DFT results

compound & symmetry & case & functional & remark & result & experimental value \\
\hline
Al1 Cl6 Cs2 Tl1 & Fm$\bar{3}$m, #225 & +1.5% biaxial strain parallel to (111), zero out-of-plane strain & r²SCAN & - & computed minimum direct band gap 4.724 eV & - \\
Co1 Ni3 Si5 V3 & R3m, #160 & - & PBEsol+DMFT & - & highest long-lived on-site d-electron moment in the paramagnetic (PM) phase 0.674 μ_B; max. d-shell μ$_{inst}$ 2.029 μ_B; mass enhancement factor 1.538 & - \\
Au2 Sb2 Sn1 & R$\bar{3}$m, #166 & +1.5% equibiaxial strain in (0001) & r²SCAN & - & strain perpendicular to the (0001) plane -2.141 % & - \\
B2 N1 Sb1 & - & 2D sheet, biaxial in-plane strain ε = +0.75% & PBE0@PBE & - & CBM depth below vacuum 3.7 eV & - \\
F6 Ni1 Pt1 & R$\bar{3}$, #148 & - & r²SCAN & - & maximum site-projected spin moment 1.729 μ_B & - \\
Be1 Hg1 Mg1 S3 & P3m1, #156 & - & DFT-LDA & - & computed minimum direct band gap 1.280 eV & - \\
Ge1 Se1 & P6$_3$/mmc, #194 & -1.2% equibiaxial strain in (10$\bar{1}$0) & HSE & - & N(E) within ~0.2 eV of E$_F$ 0.039 states/eV per atom; strain-induced change in total energy 2.331 meV/atom; average of the two in-plane principal stresses (tension taken as positive) -1.406 GPa & - \\
Cu2 O2 Sr1 & I4$_1$/amd, #141 & - & r²SCAN & - & heat of formation -1.5 eV/atom & - \\
O2 Sr1 Zn1 & P4/mmm, #123 & - & GGA-PBEsol & - & volume 14 Å³ per atom & O2 Sr1 Zn1 (Pnma): volume 13.90 Å³/atom (diffraction) \\
Li1 Rh1 Sn1 Ti1 & F$\bar{4}$3m, #216 & lattice parameters set to LiZrRhSn values & HSE & - & electron band mass 4.85 m0 & - \\
GaAlB2As4 & Imm2 & - & r²SCAN & - & harmonic mean of the directional hole effective masses 0.219 m0; total-energy difference E − E(ordered Amm2) 30.22 meV/atom & - \\
Al1 Te1 & C2/m, #12 & - & PET-MAD-S 1.6+D3(BJ) (machine-learned potential) & - & volume 32 Å³ per atom & - \\
C$_{16}$H$_8$O$_3$ & P2$_1$2$_1$2$_1$, #19 & - & vdW-DF-cx & - & computed bandgap 2.9 eV & - \\
In2ZrI6 & R-3 & - & r2SCAN+rVV10 & - & electron band mass 1.47 m0 & - \\
defect chalcopyrite MnGa$_2$Se$_4$ & - & -0.5% uniaxial deformation along [001] & HSE & - & photon energy at which the absorption coefficient reaches 10 μm⁻¹ 3.627 eV; reflectance R at λ = 589 nm 19.50 %; n(589 nm) 2.582; optical extinction coefficient at a wavelength of 589 nm 0.000; n(193 nm) 2.438; optical extinction coefficient at a wavelength of 193 nm 1.763 & - \\
C2 Li2 N2 O1 S1 & Pm, #6 & - & SevenNet-l3i5+D3(BJ) (machine-learned potential) & - & lowest ω$_{opt}$(Γ) (< 0 if imaginary) 81.10 cm⁻¹ & - \\
Cu1 Rh4 Sc5 & P4/mmm, #123 & - & optPBE-vdW & - & volume 17 Å³ per atom & - \\
Ir3 La2 Pd1 Si4 & P$\bar{4}$m2, #115 & - & LDA+U+SOC & - & N(E) within ~0.2 eV of E$_F$ 0.617 states/eV per atom & - \\
Au5 Os2 Si1 & Pbam, #55 & lattice parameters set to Fe$_2$Au$_5$Si values & MS0 & - & N(E) within ~0.4 eV of E$_F$ 0.637 states/eV per atom & - \\
Sr2ScNbO6 & I4/m & - & r²SCAN & - & volume 13 Å³ per atom & - \\
O3 W1 & P$\bar{4}$2$_1$m, #113 & +1.5% equibiaxial strain in (110) & GGA-PBEsol & - & volume 14 Å³ per atom & unstrained O3 W1 (P21/c): volume 13.24 Å³/atom (diffraction) \\
Al2 As1 B1 N2 & P3m1, #156 & lattice parameters set to Al$_2$BN$_2$P values & DFT-LDA & - & N(E) within ~0.4 eV of E$_F$ 0.152 states/eV per atom & - \\
Bi2 O6 Ru1 Sc1 & P4/mmm, #123 & - & r²SCAN & - & crystal density 8.555 g/cm3; ⟨d$_{NN}$⟩ 2.139 Å; a-axis lattice constant 5.673 Å; c-axis lattice parameter 3.981 Å; mean distance between the scandium site and the 6 closest atoms 2.035 Å & - \\
Cu1 In2 Pd1 & P$\bar{6}$m2, #187 & - & PET-OMat-S (machine-learned potential) & - & heat of formation -0.1 eV/atom & - \\
La6GeTe3S2 & C2/m & -1.2% uniaxial strain along [010] & r²SCAN & - & largest La–ligand distance in the first coordination shell 3.284 Å; average lateral strain 0.363 % & - \\
ordered PuAs$_{0.75}$P$_{0.25}$ & Pm$\bar{3}$m, #221 & +1.5% biaxial strain parallel to (001), zero out-of-plane strain & HSE & doubtful: the cells may be in different spin or electronic states, so their differences needn't come from the stated change & net magnetic moment μ 2.5 μB per atom & - \\
TiNi2Zn & P4/mmm & - & DFT-LDA & - & volume 12 Å³ per atom & - \\
Co2Al & P63/mmc & - & DFT-LDA & - & computed bandgap 0.0 eV & - \\
Cu2Sb-type MnAlGe & P4/nmm, #129 & - & DFT-LDA & - & N(E) within ~0.2 eV of E$_F$ 0.664 states/eV per atom; spin polarisation near the Fermi level -62.21 %; maximum site-projected spin moment 1.623 μ_B & ordered moment 1.4 μB (powder, for Mn, neutron diffraction) \\
ordered Ta$_{0.25}$Nb$_{0.75}$C & P2$_1$/m, #11 & under 3 GPa & GGA-PBEsol & - & volume 11 Å³ per atom & - \\
Mg2Hg2SSe3 & R3m & +1.5% uniaxial strain along [1-100] & PET-OMAD-S (machine-learned potential) & - & volume 27 Å³ per atom & - \\
Mn1 Ni4 Pt3 & P4/mmm, #123 & +0.5% equibiaxial strain in (001) & HSE12s & not the ground state & N(E) within ~0.2 eV of E$_F$ 0.297 states/eV per atom; spin polarisation near the Fermi level -33.75 %; maximum site-projected spin moment 4.069 μ_B & - \\